Computed values

Calculations on InGa$_{3}$S$_{2}$Te$_{4}$ (P1) with PBEsol yield a volume of 29.2 Å³ per atom.
With HSE12s, we obtain for 1T-PdSe$_{2}$ (P = 10 GPa) a volume of 17.7 Å³ per atom. In experiments on PdSe2 (Pbca) at ambient pressure, the volume is 21.20 Å³/atom (diffraction).
With LDA, we obtain for PtN2O2 (R-3m) (+3% biaxial strain in the (0001) plane) (remark: doubtful: it relaxed to a cell whose proportions differ from the given one's by over 8%) a volume of 12.6 Å³ per atom.
With vdW-DF3-opt2, we obtain for HfSnS$_{2}$Se$_{2}$ (Cm) a volume of 24.4 Å³ per atom.
Calculations on PbSi6C (P-42m) with LDA yield a volume of 18.4 Å³ per atom.
Calculations on MoSnO$_{4}$ (P2$_{1}$3) ((001) biaxial strain, ε = +3%) with r2SCAN+SOC yield a volume of 17.2 Å³ per atom.
Calculations on PrMn$_{2}$Si$_{2}$ (I4/mmm) with PBEsol yield a volume of 15.5 Å³ per atom. As measured, PrMn2Si2 (I4/mmm) has a volume of 17.04 Å³/atom (diffraction).
With HSE06, we obtain for HgZn$_{3}$SeTe$_{2}$S (Pm) a volume of 26.4 Å³ per atom.